formula & symmetry & measured & method & theoretical band gap [eV] \\
\hline
trigonal Ni3Be2Si4 & P-3m1 & - & r2SCAN & 0.00 \\
Cu2BeSiS4 & I-42m & - & an optimally tuned hybrid with spin-orbit coupling & 2.96 \\
Rb3TlCl4 & P4/mmm & - & HSE06 & 4.74 \\
cubic ordered Mg0.25Zn0.75O & Pm-3m & Mg0.25Zn0.75O (alloy, P63mc): band gap = 3.83 eV (film, optical absorption) & evGW0 & 3.86 \\
Y4Ir4B7 & P1 & - & r2SCAN & 0.00 \\
tetragonal BaIn2Te4 & I422 & - & HSE06 & 1.60 \\
2H-CdI2 & P-3m1 & band gap = 3.48 eV (an indirect gap, at 77 K, by optical absorption, on a single crystal) & HSE06 & 3.25 \\
Sr2YSbO6 & Fm-3m & - & HSE06 & 5.58 \\